Calculations on ordered In<sub>0.5</sub>Ga<sub>0.5</sub>As<sub>0.5</sub>Sb<sub>0.5</sub> in P-4m2, no. 115 with PBEsol+D3 yield a calculated E<sub>gap</sub> of 0.00 eV.

With MS1, we obtain for ordered Zn<sub>0.25</sub>Cd<sub>0.75</sub>Te<sub>0.75</sub>S<sub>0.25</sub> in Cm, no. 8 a calculated E<sub>gap</sub> of 1.01 eV.

Calculations on HfCu<sub>3</sub>Se<sub>4</sub> in P-43m, no. 215 with r²SCAN+SOC yield a calculated E<sub>gap</sub> of 0.00 eV.

Calculations on ordered CrTe<sub>0.75</sub>Se<sub>1.25</sub> in R3, no. 146 with HSE yield a calculated E<sub>gap</sub> of 0.00 eV.

With DD-RSH-CAM, we obtain for Ca<sub>2</sub>TiO<sub>4</sub> in Pbam, no. 55 a calculated E<sub>gap</sub> of 5.90 eV.

Calculations on ordered Mg<sub>0.5</sub>Cd<sub>0.25</sub>Zn<sub>0.25</sub>Te in P3m1, no. 156 with HSE yield a calculated E<sub>gap</sub> of 2.04 eV.

With r²SCAN, we obtain for CoFBr in P21/m (on the lattice of CoFCl) a calculated E<sub>gap</sub> of 1.09 eV.

Calculations on alpha-Ga<sub>4</sub>GeO<sub>8</sub> in C2/m, no. 12 with DFT-LDA yield a calculated E<sub>gap</sub> of 2.31 eV.

Calculations on LaYSeP in R3m, no. 160 with HSE yield a calculated E<sub>gap</sub> of 0.00 eV.

With DFT-LDA, we obtain for Heusler Co<sub>2</sub>FeSi a calculated E<sub>gap</sub> of 0.00 eV.

Calculations on HfZr<sub>2</sub>Au in P4/mmm, no. 123 with HISS yield a calculated E<sub>gap</sub> of 0.00 eV.

With HSE06+D3(BJ), we obtain for ordered NbSi<sub>0.75</sub>Ge<sub>0.25</sub>S in I-42m, no. 121 (constrained to the Nb<sub>4</sub>Si<sub>3</sub>GeSe<sub>4</sub> lattice) a calculated E<sub>gap</sub> of 0.00 eV.

With HSE06+D3(BJ), we obtain for hafnium nitride bromide in Pmmn, no. 59 a calculated E<sub>gap</sub> of 3.26 eV.

With v2-sregTM, we obtain for KAgF2 in P63/mmc (+3% biaxial strain in the (11-20) plane) a calculated E<sub>gap</sub> of 1.65 eV.

Calculations on Ge1 S2 Se2 Ti1 in P3m1 with rVV10 yield a calculated E<sub>gap</sub> of 0.00 eV.

Calculations on Al<sub>2</sub>Ga<sub>4</sub>As<sub>3</sub>Sb<sub>3</sub> in P3m1, no. 156 with r²SCAN+SOC yield a calculated E<sub>gap</sub> of 0.00 eV.

With rev-vdW-DF2, we obtain for ilmenite-type MgGeO3 in R-3 (+3% biaxial strain in the (10-10) plane) a calculated E<sub>gap</sub> of 3.71 eV. In the lab, unstrained MgGeO3 (Pbca) shows an optical gap of 5.68 eV (polycrystal, 295 K, diffuse reflectance).

With vdW-DF3-opt1, we obtain for LaRh<sub>2</sub>Si<sub>2</sub>N in I4/mmm, no. 139 a calculated E<sub>gap</sub> of 0.00 eV.

With GGA-PBEsol, we obtain for FrLiCuPo<sub>2</sub> in I-4m2, no. 119 a calculated E<sub>gap</sub> of 0.00 eV.

With TPSS, we obtain for CsTlCaBrI<sub>3</sub> in Imm2, no. 44 a calculated E<sub>gap</sub> of 3.56 eV.

With SOGGA11, we obtain for In<sub>3</sub>Al<sub>4</sub>Sb<sub>7</sub> in R3m, no. 160 a calculated E<sub>gap</sub> of 0.47 eV.

Calculations on antiperovskite Mg<sub>3</sub>NAs in Pm-3m, no. 221 with rSCAN yield a calculated E<sub>gap</sub> of 2.05 eV.

Calculations on Zn<sub>3</sub>GeAl in P6<sub>3</sub>mc, no. 186 with HSEsol yield a calculated E<sub>gap</sub> of 0.00 eV.

With B1WC, we obtain for Cs<sub>2</sub>HgPo<sub>2</sub> in C2/m, no. 12 (+0.5% strain applied along the [001] axis) a calculated E<sub>gap</sub> of 1.56 eV.

Calculations on Pb2MgSnTe4 in P2/m with r²SCAN0 yield a calculated E<sub>gap</sub> of 1.17 eV.

Calculations on TaNb5Si2 in P-4m2 with GGA-PBEsol yield a calculated E<sub>gap</sub> of 0.00 eV.

Calculations on B<sub>2</sub>AsP in P-4m2, no. 115 (2/2 superlattice) with M06-SX yield a calculated E<sub>gap</sub> of 1.62 eV.

Calculations on Pt<sub>2</sub>AuIn in P4/mmm, no. 123 with LDA (VWN) yield a calculated E<sub>gap</sub> of 0.00 eV.

With DD-r²SCANH, we obtain for LuSc2Ga2N5 in R-3m a calculated E<sub>gap</sub> of 2.11 eV.

With HSE12s+SOC, we obtain for Hf<sub>3</sub>C<sub>2</sub>F in P-3m1, no. 164 (constrained to the Hf<sub>3</sub>C<sub>2</sub>N lattice) a calculated E<sub>gap</sub> of 0.00 eV.

With HSE, we obtain for silicon carbide in Imm2, no. 44 (+1.5% biaxial strain parallel to (001)) a calculated E<sub>gap</sub> of 1.06 eV. In experiments on unstrained SiC (2H, P63mc), the band gap is 3.2 eV.

With HSE12s, we obtain for rhombohedral Sb in R-3m a calculated E<sub>gap</sub> of 0.00 eV. Experiment gives Sb (amorphous) a band gap of 0.1 eV.